## rutile SnO2 [P42/mnm], As at the O position, 6.25% As
DFT-HSE06 results
remark: doubtful
calculated widest band gap in the vicinity of the Fermi level: 0.912 eV
measured: undoped SnO2 (P42/mnm): band gap 3.6 eV (300 K, optical)

## Li2LaBiSe4 [P2/m], P at the Se position (next to 2 Bi, 1 La and 3 Li), 1 in 16
DFT-HSE06 results
calculated widest band gap in the vicinity of the Fermi level: 1.775 eV
calculated electronic gap between occupied and empty levels: 0.000 eV

## orthorhombic BeSiN2 [Pna21], Ga at the Be position, 1 in 8
DFT-HSE06 results
calculated widest band gap in the vicinity of the Fermi level: 4.015 eV
calculated electronic gap between occupied and empty levels: 1.404 eV
cell spin magnetic moment: 1 Bohr magnetons
largest single-site spin moment (m_max): 0.109 Bohr magnetons

## RbK2TlCl4 [P2/m], S at the Cl position (next to 3 K, 1 Rb and 2 Tl), 1 in 16
DFT-HSE06 results
calculated widest band gap in the vicinity of the Fermi level: 3.144 eV
calculated electronic gap between occupied and empty levels: 1.155 eV
cell spin magnetic moment: 1 Bohr magnetons
largest single-site spin moment (m_max): 0.596 Bohr magnetons

## Na2LiIrCl6 [R3]
DFT-HSE06 results
calculated widest band gap in the vicinity of the Fermi level: 3.918 eV
calculated electronic gap between occupied and empty levels: 3.918 eV

## InCrS3, two-dimensional (2D) nanosheet
HSEsol results
calculated widest band gap in the vicinity of the Fermi level: 2.104 eV
calculated electronic gap between occupied and empty levels: 2.104 eV
largest single-site spin moment (m_max): 3.100 Bohr magnetons

## Ca2Ga2O5 [Ima2], Cd substituting for Ca, 1 in 8
HSEsol results
calculated widest band gap in the vicinity of the Fermi level: 3.879 eV
calculated electronic gap between occupied and empty levels: 3.879 eV

## Ag2InAsTe4 [I-4], P at the As position, 1 in 4
vdW-DF2 results
calculated widest band gap in the vicinity of the Fermi level: 0.396 eV
calculated electronic gap between occupied and empty levels: 0.396 eV

## Y2Sc3InN6 [C2]
r2SCAN+D3(BJ) results
calculated widest band gap in the vicinity of the Fermi level: 1.128 eV
calculated electronic gap between occupied and empty levels: 1.128 eV

## BaMg2Sb2 [I4/mmm], neutral Ba-site vacancy, 45-atom cell
DFT (LDA) results
calculated widest band gap in the vicinity of the Fermi level: 0.427 eV
calculated electronic gap between occupied and empty levels: 0.000 eV

## Bi2STeI2, neutral S-on-Te antisite in a sheet, 36-atom cell
MS-B86bl results
calculated widest band gap in the vicinity of the Fermi level: 1.594 eV
calculated electronic gap between occupied and empty levels: 1.594 eV

## Ca3MnNiO6 [R-3c]
HSEsol results
remark: not the ground state
calculated widest band gap in the vicinity of the Fermi level: 4.053 eV
calculated electronic gap between occupied and empty levels: 4.053 eV
largest single-site spin moment (m_max): 2.711 Bohr magnetons
measured: ordered moment 2.2 μB (for Mn, neutron powder diffraction)

## 2H β-GaSe, Ti at the Ga position, 1 in 16
DFT (LDA) results
calculated widest band gap in the vicinity of the Fermi level: 0.410 eV
calculated electronic gap between occupied and empty levels: 0.000 eV
measured: undoped GaSe (P63/mmc): band gap 2.0 eV

## Sc2VO5 [I-4], Ta substituting for V (4-fold site), 1 in 5
HSE12 results
remark: doubtful
calculated widest band gap in the vicinity of the Fermi level: 2.324 eV

## AlPO4 [Cmcm], neutral O-site vacancy (3-fold site), 48-atom cell
B3LYP results
calculated widest band gap in the vicinity of the Fermi level: 6.199 eV
calculated electronic gap between occupied and empty levels: 6.199 eV
measured: undoped AlPO4 (phase not stated): optical gap 8.1 eV

## ordered Mg0.5Cd0.5Se0.25Te0.75 [R3m], In at the Cd position (next to 4 Te), 1 in 8
r2SCAN+rVV10 results
calculated widest band gap in the vicinity of the Fermi level: 1.206 eV
calculated electronic gap between occupied and empty levels: 0.000 eV

## Ba2In2O5 [Ima2], Zn at the In position (6-fold site), 1 in 8
DFT-HSE06 results
calculated widest band gap in the vicinity of the Fermi level: 1.752 eV
calculated electronic gap between occupied and empty levels: 0.000 eV
measured: Ba2In2O5 (Ima2): optical gap 2.94 eV (at an unstated temperature, by diffuse reflectance spectroscopy, on a polycrystal)

## CrIn2SbO8 [Cmmm]
HSE12 results
calculated widest band gap in the vicinity of the Fermi level: 1.787 eV
calculated electronic gap between occupied and empty levels: 1.787 eV
largest single-site spin moment (m_max): 1.361 Bohr magnetons

## RbMgBO3 [P213], neutral O-site vacancy, 24-atom cell
EV93 results
calculated widest band gap in the vicinity of the Fermi level: 3.280 eV
calculated electronic gap between occupied and empty levels: 3.280 eV

## Ba2GaSnP [P-1], neutral Ga-site vacancy, 30-atom cell
DFT-HSE06 results
calculated widest band gap in the vicinity of the Fermi level: 0.352 eV
calculated electronic gap between occupied and empty levels: 0.000 eV

## ordered In0.375Ga0.625Se0.5S0.5 [P1], As at the S position (site 2 of 4), 1 in 8
PBE0 results
calculated widest band gap in the vicinity of the Fermi level: 0.792 eV
calculated electronic gap between occupied and empty levels: 0.000 eV

## RbTaP2O8 [C2/m]
DD-r2SCANH results
calculated widest band gap in the vicinity of the Fermi level: 7.175 eV
calculated electronic gap between occupied and empty levels: 7.175 eV

## Ba3SeO6 [R-3]
mBJ results
calculated widest band gap in the vicinity of the Fermi level: 4.098 eV
calculated electronic gap between occupied and empty levels: 4.098 eV

## ordered Ge0.75Si0.25 [R3m], Al at the Ge position (site 1 of 6), 1 in 24
DFT-HSE06 results
calculated widest band gap in the vicinity of the Fermi level: 0.804 eV
calculated electronic gap between occupied and empty levels: 0.000 eV

## Mg2CuGaS4 [I-42m], Ag at the Cu position, 1 in 5
DFT-PBEsol results
calculated widest band gap in the vicinity of the Fermi level: 1.606 eV
calculated electronic gap between occupied and empty levels: 1.606 eV

## clinopyroxene MgGeO3 [C2/c], Ag substituting for Mg (site 1 of 2), 1 in 8
DFT-HSE06 results
remark: doubtful
calculated widest band gap in the vicinity of the Fermi level: 1.823 eV
measured: undoped MgGeO3 (Pbca): optical gap 5.68 eV (polycrystal, 295 K, diffuse reflectance)

## Zn3V2O8 [Cmce], Ir at the Zn position (site 2 of 2), 1 in 6
DFT-HSE06 results
calculated widest band gap in the vicinity of the Fermi level: 1.527 eV
calculated electronic gap between occupied and empty levels: 0.000 eV
cell spin magnetic moment: 1 Bohr magnetons
largest single-site spin moment (m_max): 0.417 Bohr magnetons
measured: undoped Zn3V2O8 (Cmce): band gap 2.96 eV (powder, UV-vis absorption edge with integrating sphere)

## Ba5CrN5 [C2/m]
WC results
calculated widest band gap in the vicinity of the Fermi level: 0.364 eV
calculated electronic gap between occupied and empty levels: 0.100 eV

## Bi2Fe4O9 [Pbam], Zn substituting for Bi, 1 in 4
r2SCAN+rVV10 results
remark: not the ground state
calculated widest band gap in the vicinity of the Fermi level: 0.590 eV
calculated electronic gap between occupied and empty levels: 0.000 eV
measured: undoped Bi2Fe4O9 (Pbam): band gap 2.1 eV (approximate value)

## As2Se5 [Fdd2]
M08-SO results
calculated widest band gap in the vicinity of the Fermi level: 4.714 eV
calculated electronic gap between occupied and empty levels: 4.714 eV

## Ga3BP4 [Amm2]
DFT-PBEsol results
calculated widest band gap in the vicinity of the Fermi level: 0.742 eV
calculated electronic gap between occupied and empty levels: 0.742 eV

## Li8N2Te [I41md], As at the N position, 1 in 8
DFT-HSE06 results
calculated widest band gap in the vicinity of the Fermi level: 2.880 eV
calculated electronic gap between occupied and empty levels: 2.880 eV